Computed values

DFT-r2SCAN gives the (100) surface of VRu4Ge3 (space group I4/mmm) (4.2 Å film) a mean density of states in a window of roughly ±0.2 eV centred on E$_{F}$ of 0.789 states/eV per atom and a highest spin moment of any atom of 0.000 μ_B.
HISS gives Ca on the Hf site ($\mathrm{Ca_{Hf}}$) in ferroelectric orthorhombic HfO$_{2}$ (substituted fraction x = 1/8) a calculated largest spacing between adjacent energy levels near the Fermi level of 3.787 eV, a calculated E$_{LUMO}$ − E$_{HOMO}$ of 2.633 eV, a total spin magnetic moment of the cell of 2 μ_B and a highest spin moment of any atom of 0.800 μ_B. Experimentally, undoped HfO2 (monoclinic, P21/c) has a band gap of 5.31 eV (powder, 300 K, diffuse reflectance).